First-principles data

At the r²SCAN level, GdRh6Sb4 (P-6m2) shows a theoretical density of 10.51 g/cm³, a cohesion energy of 4.89 eV atom⁻¹ and an electronic DOS g(E_F) of 0.50 per eV per atom.
At the r²SCAN+U level, HgAl2CrF8 (Cmmm) shows a net magnetization of 0.00 Bohr magnetons per atom.
At the r²SCAN level, LuRu2CP (Cmcm) shows a shear modulus μ of 83 GPa and a Young's modulus (Y) of 221 GPa.
At the r²SCAN+U level, BiMnTeO6 (C2) shows an atomic volume of 13.1 A^3/atom.
According to HSE06+D3, Pb2GaO3Cl (R32) has a calculated smallest direct band-gap energy E_g,dir of 3.68 eV, a theoretical density of 6.39 g/cm³ and a decomposition energy ΔE_d (compound minus competing phases) of 251 meV/atom.
At the r²SCAN level, AgPdZr2F11 (C2/m) shows an atomic volume of 15.5 A^3/atom. Experimentally, AgPdZr2F11 (C2/m) has a volume of 15.31 Å³/atom (diffraction).
According to r²SCAN+rVV10, MgCd2MnTe4 (Pmn21) has an atomic volume of 33.5 A^3/atom.
According to r²SCAN, MgCu4Sn-type LuMgNi4 has a theoretical density of 8.87 g/cm³, a decomposition energy ΔE_d (compound minus competing phases) of -35 meV/atom, a cohesion energy of 4.48 eV atom⁻¹ and an electronic DOS g(E_F) of 0.69 per eV per atom.
According to HSE, K4Lu6CdO12 (P2/m) has a calculated E_g of 4.68 eV.
At the HSE level, Cu3PSeS3 (Pmn21) shows a calculated smallest direct band-gap energy E_g,dir of 2.15 eV and a theoretical density of 4.49 g/cm³.
At the r²SCAN+rVV10 level, Ba3Au2O6 (C2/m) shows an atomic volume of 17.5 A^3/atom.
At the r²SCAN level, Chevrel-phase lanthanum molybdenum sulfide shows an atomic volume of 18.8 A^3/atom.
At the r²SCAN level, K3NaO2 (P42/mcm) shows a calculated E_g of 1.80 eV.
At the r²SCAN level, Hf2IrB2 (P4/mbm) shows an E_f of -0.99 eV atom⁻¹.
At the HSEsol level, chalcopyrite lithium indium telluride shows an atomic volume of 32.1 A^3/atom.
At the r²SCAN+rVV10 level, half-Heusler LaPdBi shows a bulk modulus B of 80 GPa.
At the r²SCAN level, BePt(CN)2 (R3m) shows an E_f of -0.07 eV atom⁻¹.
At the r²SCAN level, NaCuTiS3 (Cmcm) shows a net magnetization of 0.00 Bohr magnetons per atom.
According to GGA-PBE, LaAl (Pm-3m) has a theoretical density of 5.00 g/cm³, a decomposition energy ΔE_d (compound minus competing phases) of 59 meV/atom, a cohesion energy of 4.18 eV atom⁻¹ and an electronic DOS g(E_F) of 0.33 per eV per atom. Experimentally, LaAl (Cmcm) has a density of 5.145 g/cm³ (X-ray density).
At the r²SCAN level, Na3MgNbO5 (C2/m) (element: Na) shows an E_bind (least tightly bound Na atom) of 4.32 eV, a Na extraction potential at the weakest-binding occupied site of 4.32 V, an effective volume of the most weakly bound Na atom of -4.1 Å^3 and a ΔM_tot of the cell on removal of one Na atom of 1 μ_B.
At the r²SCAN level, Pb2ZnF6 (R-3) shows an atomic volume of 16.7 A^3/atom.
According to r²SCAN, NaFeS2 (I222) has a theoretical density of 2.26 g/cm³, a decomposition energy ΔE_d (compound minus competing phases) of 27 meV/atom and a cohesion energy of 3.79 eV atom⁻¹.
According to r²SCAN+U, LiMnF5 (I-4) has a net magnetization of 0.00 Bohr magnetons per atom.
At the r²SCAN level, YFe4Co4Ni4 (I4/mmm) shows an E_f of -0.09 eV atom⁻¹.